First-principles data

In experiments on Ga2PAs (alloy, F-43m), the band gap is 2.0 eV (300 K). When chalcopyrite Ga2PAs (I-42d) is calculated with evGW0@PBEsol, the calculated band-gap energy is 2.02 eV.
In experiments on unstrained AlAgS2 (chalcopyrite, I-42d), the band gap is 3.13 eV. When AlAgS<sub>2</sub> (R-3m, #166) (biaxially strained by +2% in the (0001) plane, cell otherwise fixed) is calculated with DFT-HSE06, the calculated band-gap energy is 2.75 eV.
We ran HISS+SOC on GaLiNa<sub>2</sub>I<sub>4</sub> (I4/mmm, #139) and found that its calculated band-gap energy is 2.76 eV.
We ran r²SCAN+rVV10 on Re9CN2 (P-62m) and found that its calculated band-gap energy is 0.00 eV.
We ran DFT-HSE06 on AlB<sub>3</sub>N<sub>3</sub>As (R3m, #160) and found that its calculated band-gap energy is 0.00 eV.
We ran DFT-r2SCAN on AlRu<sub>5</sub> (P-62m, #189) and found that its calculated band-gap energy is 0.00 eV.
Measurements on unstrained CaO (Fm-3m) find a band gap of 6.9 eV (direct, optical). We ran B3LYP on CaO (applied [110]–[001] shear of +3.6%) and found that its calculated band-gap energy is 5.58 eV.
When InPO4 (Cmcm) is measured, the band gap is 4.5 eV (orthorhombic). When CrVO4-type InPO<sub>4</sub> (Cmcm, #63) is calculated with mTASK, the calculated band-gap energy is 4.56 eV.
We ran PBE0 on langasite-type Ca<sub>3</sub>Ga<sub>3</sub>Si<sub>2</sub>TaO<sub>14</sub> and found that its calculated band-gap energy is 6.63 eV.
When HfO2 (phase not stated) is measured, the band gap is 5.65 eV (300 K). When HfO2 (Pca21) is calculated with DFT-PBEsol, the calculated band-gap energy is 4.34 eV.
In the lab, unstrained SnBaO3 (perovskite, Pm-3m) shows a band gap of 3.1 eV. When SnBaO<sub>3</sub> (C2/m, #12) (at the lattice parameters of PbSnO<sub>3</sub>) is calculated with r²SCANh+SOC, the calculated band-gap energy is 3.95 eV.
When Ge2Y2S5 (P-3m1) is calculated with rVV10, the calculated band-gap energy is 1.01 eV.
We ran HISS on ordered ZrIn<sub>0.5</sub>Al<sub>0.5</sub> (P4/mmm, #123) (under biaxial strain of -1% in the (100) plane) and found that its calculated band-gap energy is 0.00 eV.
We ran r²SCAN+D3(BJ) on Ag<sub>2</sub>Y<sub>2</sub>Se<sub>3</sub>S (Cm, #8) (P = 4 GPa) and found that its calculated band-gap energy is 1.83 eV.
We ran DFT-r2SCAN on Zn<sub>3</sub>HgS<sub>3</sub>Te (R3m, #160) and found that its calculated band-gap energy is 0.00 eV.
When CrCa<sub>2</sub>SbO<sub>6</sub> (C2/m, #12) is calculated with DFT-HSE06, the calculated band-gap energy is 3.51 eV.
We ran SCAN on Ga<sub>3</sub>BN<sub>3</sub>P (P3m1, #156) and found that its calculated band-gap energy is 0.67 eV.
As measured, WSe2 (P63/mmc) has a band gap of 1.2 eV (2H, bulk, indirect). We ran HSE06+D3(BJ) on 2H-WSe2 (P63/mmc) and found that its calculated band-gap energy is 1.47 eV.
Measurements on In2Ba2O5 (Ima2) find an optical gap of 2.94 eV (at an unstated temperature, by diffuse reflectance spectroscopy, on a polycrystal). We ran MS-B86bl on orthorhombic In<sub>2</sub>Ba<sub>2</sub>O<sub>5</sub> (under biaxial strain of +2% in the (001) plane) and found that its calculated band-gap energy is 0.94 eV.
When Al<sub>3</sub>Ga<sub>3</sub>TeSe<sub>2</sub>S<sub>3</sub> (P31m, #157) (biaxially strained by +2% in the (0001) plane, cell otherwise fixed) is calculated with DFT (LDA), the calculated band-gap energy is 1.13 eV.
When Mg<sub>3</sub>CaC<sub>6</sub> (Pm, #6) is calculated with DFT-HSE06, the calculated band-gap energy is 2.02 eV.
When Cs<sub>2</sub>SiCl<sub>5</sub>Br (I4mm, #107) (at the lattice parameters of Cs<sub>2</sub>GeCl<sub>5</sub>Br) is calculated with rMGGAC, the calculated band-gap energy is 3.91 eV.
When Na2InGaSe4 (I-4) (at 1.5 GPa) is calculated with DFT-r2SCAN, the calculated band-gap energy is 2.16 eV.
When NiFe<sub>2</sub>Si (Imm2, #44) is calculated with HSE12, the calculated band-gap energy is 0.00 eV.
When La<sub>3</sub>CdO (Pm-3m, #221) (under uniaxial strain of +2% in the [110] direction) is calculated with HSE12s, the calculated band-gap energy is 0.00 eV.
When AlNi<sub>2</sub>Co (R-3m, #166) is calculated with DFT-HSE06, the calculated band-gap energy is 0.00 eV.
We ran DFT-HSE06 on PbSrP (P4/nmm, #129) (P = 3 GPa) and found that its calculated band-gap energy is 0.00 eV.
We ran DFT (LDA) on AuY<sub>2</sub>Ge (Amm2, #38) and found that its calculated band-gap energy is 0.00 eV.
When Al<sub>2</sub>CaSrSi<sub>2</sub>O<sub>8</sub>F<sub>2</sub> (C2, #5) (under biaxial strain of -2.25% in the (010) plane) is calculated with PBE0, the calculated band-gap energy is 8.10 eV.
When Sn4Se5S (P2/m) is calculated with HSE12s, the calculated band-gap energy is 0.00 eV.
Measurements on PtS (tetragonal, B17, P42/mmc) find a band gap of 0.64 eV (polycrystal, thermal gap, p-type). We ran WC on PtS (P42/mmc) (-1.5% uniaxial strain along [100]) and found that its calculated band-gap energy is 0.33 eV.
We ran DFT (LDA) on Pt<sub>2</sub>Hf<sub>2</sub>Sr (I4/mmm, #139) and found that its calculated band-gap energy is 0.00 eV.